Computed values

crystal & space group & case & method & remark & result & measured \\
\hline
3R-AgInO₂ & - & - & hybrid DFT (HSE06) & - & computed lowest direct bandgap 2.522 eV & smallest direct gap = 3.0 eV (3-layer polytype, powder, diffuse reflectance) \\
Cs3H2F & Cmmm & - & DFT (LDA) & doubtful: it includes the strain energy of another functional's geometry & energy relative to the I4/mmm ordering -0.267 meV/atom & - \\
tetragonal MnAl₄ & I4/m, No. 87 & - & DFT (r2SCAN) & - & total magnetic moment per atom 0.5 μB per atom & - \\
tetragonal KLuTe₄ & P4/nbm, No. 125 & - & PET-OMat-S (machine-learned potential) & - & lowest optical phonon frequency at Γ (imaginary shown as negative) 28.81 cm-1 & - \\
monoclinic RbUO₃Cl & P2₁/m, No. 11 & under uniaxial strain of +1% in the [100] direction & DFT (r2SCAN) & - & energy relative to the unstrained structure 0.273 meV/atom; uniaxial stress σ (positive in tension) 0.404 GPa & - \\
tetragonal Ni₅GaP & P4/mmm, No. 123 & -1.6% biaxial strain parallel to (100) & hybrid DFT (HSE06) & - & computed bandgap energy 0.0 eV & - \\
Mn2AlGa & P4/mmm & - & DFT (LDA) & doubtful: it relaxed to a cell whose proportions differ from the given one's by over 8% & total magnetic moment per atom 1.1 μB per atom & - \\
SnCdTeSe & P4/mmm & - & hybrid DFT (HSE06) & - & computed bandgap energy 0.0 eV & - \\
Sn2GeS6 & R-3 & at 1 GPa & r²SCAN+rVV10 & - & me* 0.39 m_e & - \\
TaZnAl2 & P4/mmm & - & hybrid DFT (HSE06) & - & cell volume per atom 15 Å³ per atom & - \\
monoclinic C₆H₂F₄O₂ & P2₁/c, No. 14 & P = 1.5 GPa & r²SCAN+rVV10 & - & cell volume per atom 9 Å³ per atom & - \\
hexagonal Pt₅Cu & P6̄m2, No. 187 & - & HISS & - & average DOS within approximately ±0.2 eV of the Fermi level 0.779 states/eV per atom & - \\